Formula & Symmetry & Case & experiment & Theory & Remark & Result \\
\hline
Ga$_{2}$TiMg & P4/mmm & in the MgZrGa$_{2}$ lattice & - & r²SCAN & - & resistivity–mean free path product in the basal plane 16.38 10⁻¹⁶ Ω m²; ρλ along the c-axis 14.51 10⁻¹⁶ Ω m² \\
Zn$_{2}$CdS$_{3}$ & I$\bar{4}$m2 & under biaxial strain of +2.25% in the (001) plane, other dimensions fixed & - & PBE0 & - & calculated minimum direct band gap 3.291 eV \\
Al$_{2}$Ga$_{3}$P$_{2}$N$_{3}$ & R3m & - & - & GGA-PBEsol & without LO-TO splitting & highest-frequency Γ mode without LO–TO splitting 671 cm^-1 \\
Ti2Cu3 & C2/m & - & - & r²SCAN & - & density of states N(E) averaged over approximately E$_{F}$ ± 0.2 eV 0.635 states/eV per atom \\
ordered GaP$_{0.8}$As$_{0.2}$ & I$\bar{4}$ & - & - & GGA-PBEsol & - & bulk elastic modulus 82 GPa \\
B$_{7}$N$_{6}$P & R3m & - & - & GGA-PBEsol & - & bulk elastic modulus 321 GPa \\
fcc palladium & - & uniaxial strain ε = +1.2% along [110] & unstrained Pd (Fm-3m): plasma energy 6.5 eV (crystalline, Drude range up to 0.16 eV, damping 0.16 eV, optical) & GGA-PBEsol & - & density of states N(E) averaged over approximately E$_{F}$ ± 0.2 eV 2.199 states/eV per atom; mean magnitude of the group velocity on the Fermi surface 2.972 10⁵ m/s; unscreened plasma energy averaged over polarisation directions 7.471 eV; (ρλ)_avg over directions 4.037 10⁻¹⁶ Ω m²; E$_{strain}$ 0.938 meV atom⁻¹; longitudinal stress in uniaxial tension (+) or compression (−) 1.586 GPa \\
ordered CdSe$_{0.25}$Te$_{0.75}$ & Pm & -1.5% equibiaxial strain in (001) & - & HSE & - & lowest ω$_{opt}$(Γ) (< 0 if imaginary) 28.76 cm^-1 \\
MgSO4 & Cmcm & at 7.5 GPa & MgSO4 (Pnma) at ambient pressure: highest zone-centre phonon 1256 cm⁻¹ (powder, Raman spectroscopy) & GGA-PBEsol & without LO-TO splitting & highest-frequency Γ mode without LO–TO splitting 1281 cm^-1 \\
B$_{12}$SiC & R3m & - & - & PET-OMat-S (machine-learned potential) & - & bulk elastic modulus 200 GPa \\
ordered NaIn$_{0.5}$Ga$_{0.5}$Te$_{2}$ & I$\bar{4}$2m & - & - & r²SCAN & - & hole effective mass m$_{h}$* harmonically averaged over directions 0.958 mₑ \\
ZrSc$_{2}$CaO$_{6}$ & R$\bar{3}$ & - & - & MACE-MPA-0 (machine-learned potential) & - & G$_{H}$ 66.29 GPa; VRH Young's modulus 169.3 GPa; c$_{11}$ 245.1 GPa; c$_{12}$ 97.46 GPa; c$_{13}$ 60.15 GPa; c$_{33}$ 219.5 GPa \\
Y2Zn4AlGa3 & C222 & - & - & GGA-PBEsol & without LO-TO splitting & highest-frequency Γ mode without LO–TO splitting 300 cm^-1 \\
Mn$_{2}$Ni$_{3}$Co & P2/m & in the CoNi$_{3}$Al$_{2}$ lattice & - & vdW-DF & - & density of states N(E) averaged over approximately E$_{F}$ ± 0.2 eV 0.775 states/eV per atom; spin polarization around the Fermi energy -19.45 %; largest local magnetic moment (spin contribution) 3.310 Bohr magnetons \\
AlIn$_{2}$ & I4/mcm & - & - & SevenNet-l3i5 (machine-learned potential) & doubtful: it relaxed to a cell whose proportions differ from the given one's by over 8% & cell volume per atom 24.0 Å³ per atom \\
Li2HgSiS3Se & Cm & - & - & PBEsol+D3 & - & calculated minimum direct band gap 1.917 eV \\
B3AlAsSb3 & R3m & on the lattice of B3AlPSb3 & - & PET-OMAD-S (machine-learned potential) & without LO-TO splitting & highest-frequency Γ mode without LO–TO splitting 683 cm^-1 \\
KCsSbF$_{6}$ & P3m1 & in the CsKBiF$_{6}$ lattice & - & SevenNet-0 (machine-learned potential) & - & lowest ω$_{opt}$(Γ) (< 0 if imaginary) -42.42 cm^-1 \\
AuPd$_{2}$Hf & Fmmm & - & - & HSE & - & density of states N(E) averaged over approximately E$_{F}$ ± 0.4 eV 0.251 states/eV per atom \\
Sc3CoRuNi & I4/mmm & - & - & HSE & doubtful: a missing or small moment may come from starting with too little spin, or none & density of states N(E) averaged over approximately E$_{F}$ ± 0.4 eV 0.277 states/eV per atom; ω$_{max}$(Γ) of the simulation cell 324.6 cm^-1 \\
LuSbS & I4/mmm & in the LuSbSe lattice & - & MACE-MPA-0 (machine-learned potential) & without LO-TO splitting & highest-frequency Γ mode without LO–TO splitting 239 cm^-1 \\
ordered AlAs$_{0.2}$Sb$_{0.8}$ & R3m & sheared by +0.75% between the [0001] and [11$\bar{2}$0] axes & - & GGA-PBEsol & - & E$_{strain}$ 0.131 meV atom⁻¹; shear stress 0.201 GPa \\
Al2NP & R3m & -1.5% biaxial strain in the (0001) plane & - & HSE & - & calculated minimum direct band gap 0.184 eV; E$_{strain}$ 5.914 meV atom⁻¹; average in-plane stress (tensile positive) -4.202 GPa \\
K2O & P42/mnm & - & K2O (Fm-3m): volume 22.22 Å³/atom (diffraction) & PET-MAD-S 1.6 (machine-learned potential) & - & cell volume per atom 25.5 Å³ per atom \\